Simulation summary

Formula  Symmetry  Case  lab value  Method  Volume [Å³/atom]
PbSi3C4  Amm2  Amm2 order  -  GFN1-xTB (tight binding)  13
PbHg4SeTe4  R3m  -  -  r2SCAN meta-GGA  36
corundum-type Mg4Ta2O9  -  -  volume = 10.82 Å³/atom (diffraction)  PET-MAD-S 1.6 (machine-learned potential)  11
Ba2LaNbO6  C2/m  -2.4% biaxial strain parallel to (001)  unstrained Ba2LaNbO6 (C2/m): volume = 16.10 Å³/atom (diffraction)  DFT (PBEsol)  15
Ti2PtNiSi4  Pm  -  -  MACE-MPA-0 (machine-learned potential)  15
InGa3PAs3  Pm  ε_[010] = -0.75%, uniaxial  -  AM05  24
In2Al2AsSb3  Imm2  at 2 gigapascals  -  DFT (PBE)  25
pyrochlore Ir2Pb2O7  -  -  -  DFT (PBEsol)  12